Task: estimate the PBEsol result for InRh2Np2 (P4/mbm, no. 127).
Answer: density of states within about 0.2 eV of the Fermi level 2.640 states/eV per atom, spin polarisation near the Fermi level 70.90 % and largest spin moment on one atom 3.095 μB

Q: What does HSE06 give for Nb-site Hf (Hf_Nb) (site 1 of 4) in Nb7Ta2 (C2/m, no. 12) (1/28 substitution)?
A: The density of states within about 0.4 eV of the Fermi level is 1.102 states/eV per atom.

Task: estimate the r2SCAN result for InAl7Cu2Ag4 (Cm, no. 8) (long dopant–dopant distance).
Answer: density of states within about 0.4 eV of the Fermi level 0.319 states/eV per atom and interaction energy of the pair (negative for attraction) -0.140 eV

Task: estimate the PBEsol result for a neutral Sr vacancy (3-fold site) in Sr5Pd2Ag (Fmmm) (32-atom cell, from the pure elements) (remark: doubtful: it relaxed to a cell whose proportions differ from the given one's by over 8%).
Answer: defect formation energy 1.43 eV

Task: estimate the r2SCAN result for In2MgSiN4 (I-42m, no. 121).
Answer: mean electron mass 0.21 m_e

Q: What does PET-OMAD-S+D3(BJ) (machine-learned potential) give for CdBaCs2As2 (P-4m2, no. 115)?
A: The volume is 34.0 Å³/atom.

Task: estimate the HSEsol result for the (010) Ge2Sb2SeTe4 surface (Cm, no. 8) (11.8 Å thick film).
Answer: electron affinity 3.89 eV

Q: What does r2SCAN give for the (010) Bi3AsS3 surface (P2_1/m, no. 11) (10.3 Å thick film)?
A: The electron affinity is 4.48 eV.

Q: What does HSE06 give for a neutral missing Cr atom (V_Cr) in CrWB (Immm, no. 71) (30-atom supercell, elemental reference states) (remark: doubtful: it includes the strain energy of another functional's geometry)?
A: The defect formation energy is 1.85 eV.

Q: What does LDA give for the (10-11) Co2Sb3 surface (R-3c, no. 167) (7.9 Å thick film)?
A: The calculated band gap is 0.00 eV.

Q: What does HISS give for the (001) Pt2Fe surface (I4_1/amd, no. 141) (17.2 Å thick film)?
A: The work function is 5.05 eV.

Task: estimate the r2SCAN result for the (100) RhRuCaC2 surface (I-4m2, no. 119) (7.4 Å thick film).
Answer: work function 4.56 eV

Q: What does HSE03 give for a neutral missing Te atom (V_Te) in La3Te4 (I-43d, no. 220) (28-atom host supercell)?
A: The density of states within about 0.4 eV of the Fermi level is 0.623 states/eV per atom.

Q: What does r2SCAN give for the (110) Sc2SbTe surface (P4/mmm, no. 123) (5.8 Å thick film)?
A: The density of states within about 0.2 eV of the Fermi level is 0.613 states/eV per atom.

Task: estimate the r2SCAN result for the (010) HfFe2Si2 surface (Pbcm, no. 57) (13.9 Å thick film) (remark: doubtful).
Answer: work function 4.27 eV

Task: estimate the HSE06 result for Si-site Ge (Ge_Si) in orthorhombic antiperovskite Sr3SiO (1/8 substitution).
Answer: calculated widest gap near the Fermi level 0.881 eV and calculated gap between filled and empty levels 0.881 eV
When Sr3SiO (Pnma) is measured, the optical gap is 0.84 eV (from a Tauc plot for a direct gap, at room temperature, by diffuse reflectance, on a pressed powder).